First-principles data

formula	symmetry	system	measured	method	remark	result
SeO2Cl2	#43	-	-	HSE06+D3(BJ)	-	ΔE_f -0.31 eV per atom
CuC6F5	#63	-	-	PET-MAD-S 1.6+D3(BJ) (machine-learned potential)	without LO-TO splitting	maximum zone-center phonon frequency (no LO-TO splitting) 1618 1/cm
BiCuAu2	#225	-	-	WC	-	ΔE_f 0.26 eV per atom
RhCaN	#131	-	-	r2SCAN	-	mean density of states in a window of roughly ±0.2 eV centred on E_F 0.419 states/eV per atom
Zn3HgTe4	#121	-	-	PET-OMAD-S+D3(BJ) (machine-learned potential)	-	compression modulus 51 GPa
PbSn2Mg2Te5	I4mm	+1% uniaxial strain along [110]	-	HSE06	-	mean atomic volume 30.7 Å^3/atom
tin	#166	-	Sn (I41/amd): volume 27.06 Å³/atom (298 K, diffraction)	SOGGA	-	mean atomic volume 25.8 Å^3/atom
AlB2-type tantalum diboride	-	-1.5% axial strain along [0001] at fixed cross-section	-	TPSS	-	mean density of states in a window of roughly ±0.2 eV centred on E_F 0.322 states/eV per atom; avg. Fermi velocity v_F 8.975 10⁵ m/s
Fe2Ba2CuN3	#15	-	-	MACE-MPA-0 (machine-learned potential)	without LO-TO splitting	maximum zone-center phonon frequency (no LO-TO splitting) 512 1/cm
Ni5Fe	#189	-	-	PBEsol+SOC	-	mean density of states in a window of roughly ±0.2 eV centred on E_F 1.056 states/eV per atom; largest atomic spin magnetic moment 2.700 μB; largest magnitude of the atomic orbital moment μ_L 0.046 μB
FeRu2Nb	#123	-	-	r2SCAN	-	mean density of states in a window of roughly ±0.2 eV centred on E_F 0.460 states/eV per atom; avg. Fermi velocity v_F 4.020 10⁵ m/s; spin polarization near the Fermi level -21.53 %; G_VRH 101.8 GPa; isotropic Young's modulus in the Voigt–Reuss–Hill (VRH) scheme 266.5 GPa; C11 365.1 GPa
InAg2Ni2Pd	#156	at the lattice parameters of PdNi2Cu2In	-	WC	-	mean density of states in a window of roughly ±0.2 eV centred on E_F 0.517 states/eV per atom
Co3Mn2Si	#65	+1.5% biaxial strain parallel to (001)	-	PBEsol	-	mean density of states in a window of roughly ±0.4 eV centred on E_F 0.609 states/eV per atom; spin polarization near the Fermi level 66.68 %; largest atomic spin magnetic moment 2.916 μB; E_strain 4.936 meV/atom; average of the two in-plane principal stresses (tension taken as positive) 4.712 GPa
ZrW2S5Te	#8	-	-	HSE06+D3	-	theoretical density 6.531 g/cc; average nearest-neighbour interatomic distance 2.447 angstrom; unit-cell parameter a 16.14 angstrom; b 3.319 angstrom; c-axis length 7.705 angstrom; β (conventional cell) 113.1 deg
β-WB	Cmcm	+1.6% uniaxial strain along [010], other dimensions held	-	LDA	-	mean density of states in a window of roughly ±0.2 eV centred on E_F 0.424 states/eV per atom; avg. Fermi velocity v_F 6.358 10⁵ m/s
C20H14N2S6	P21/c	at 1.5 GPa	C20H14N2S6 (P21/c) at ambient pressure: volume 12.11 Å³/atom (271 K, diffraction)	PET-MAD-S 1.6+D3(BJ) (machine-learned potential)	-	mean atomic volume 10.6 Å^3/atom
Pb4HgS3Se2	#139	-	-	LAK	-	ΔE_f -0.57 eV per atom
Mo2NbTa3	#139	I4/mmm-ordered, unlike-pair fraction 56%	-	optB88-vdW	doubtful: it includes the strain energy of another functional's geometry	relative energy vs. P4/mmm ordering 10.06 meV/atom
MnRb3O4	#121	-	-	r2SCAN	-	mean atomic volume 20.8 Å^3/atom
AlNi2Ti	#123	-	-	PBEsol	-	minimum optical phonon frequency ω_min at the Γ point (imaginary modes negative) 148.3 1/cm
Zr3PbBa2O9	#5	-	-	rMGGAC	-	theoretical band gap 3.89 eV
V2ZrC	#63	ε_biax = +2.4% in the (010) plane, all other strains zero	-	r2SCAN	-	average nearest-neighbour interatomic distance 2.318 angstrom; shortest C nearest-neighbour distance 2.230 angstrom; longest C bond length in the first coordination shell 2.616 angstrom
Nb2AsP	#8	-1.5% strain applied along the [001] axis	-	SevenNet-0 (machine-learned potential)	-	mean atomic volume 17.1 Å^3/atom
Pb3Te4	#166	-	-	rev-vdW-DF2	-	mean density of states in a window of roughly ±0.2 eV centred on E_F 0.693 states/eV per atom
Ir3Co5Rh	#44	-	-	MACE-MPA-0 (machine-learned potential)	-	ΔE_f 0.05 eV per atom
TlBa2SbO6	#225	-3% biaxial strain parallel to (001)	-	HSE06	-	theoretical direct gap E_g,dir 1.458 eV; E_strain 24.00 meV/atom; average of the two in-plane principal stresses (tension taken as positive) -9.143 GPa
NaHoO2	R-3m	-	-	HSE06	-	magnetic moment 1.00 μB/atom
RhLi5O4	#12	-	-	MACE-MPA-0 (machine-learned potential)	-	minimum optical phonon frequency ω_min at the Γ point (imaginary modes negative) 154.1 1/cm
BiInPd3Ni	#156	-	-	PBEsol	-	ΔE_f -0.21 eV per atom
BaMg2AsBi	#8	Cm-ordered, unlike-pair fraction 61%	-	HSE12	doubtful: it includes the strain energy of another functional's geometry	energy difference ΔE with respect to the Cm arrangement having 50% dissimilar-atom pairs -9.460 meV/atom
WSi4C5	#160	-	-	vdW-DF2	-	mean density of states in a window of roughly ±0.2 eV centred on E_F 0.181 states/eV per atom
Ru3Si2B2	Cmmm	-	-	r²SCAN+SOC	-	ΔE_f -0.23 eV per atom